Simulation summary

Calculations on Cs3Y2I9 [P6_3/mmc, no. 194] with an estimate of Ce³⁺'s light (PBEsol ΔSCF and a learned potential's force constants) yield an estimated Ce³⁺ Stokes shift of 0.32 eV and an estimated PL linewidth of each Ce(III) doublet component at T = 300 K of 216 meV.

With an estimate of Ce³⁺'s light (r2SCAN+U ΔSCF and a learned potential's force constants), we obtain for melilite-type Y2Be2SiO7 an estimated Ce³⁺ Stokes shift of 0.17 eV and an estimated PL linewidth of each Ce(III) doublet component at T = 300 K of 182 meV.

With an estimate of Ce³⁺'s light (r2SCAN+U ΔSCF and a learned potential's force constants), we obtain for Sr2Al2O5 [Ima2, no. 46] an estimated Ce³⁺ Stokes shift of 0.79 eV and an estimated PL linewidth of each Ce(III) doublet component at T = 300 K of 371 meV.

With an estimate of Ce³⁺'s light (r2SCAN+U ΔSCF and a learned potential's force constants), we obtain for BaMgO2 [P3121] an estimated Ce³⁺ Stokes shift of 0.38 eV and an estimated PL linewidth of each Ce(III) doublet component at T = 300 K of 251 meV.

Calculations on GdLu2Al5O12 [I4_1/acd, no. 142] with an estimate of Ce³⁺'s light (r2SCAN+U ΔSCF and a learned potential's force constants) yield an estimated Ce³⁺ Stokes shift of 0.23 eV and an estimated PL linewidth of each Ce(III) doublet component at T = 300 K of 209 meV.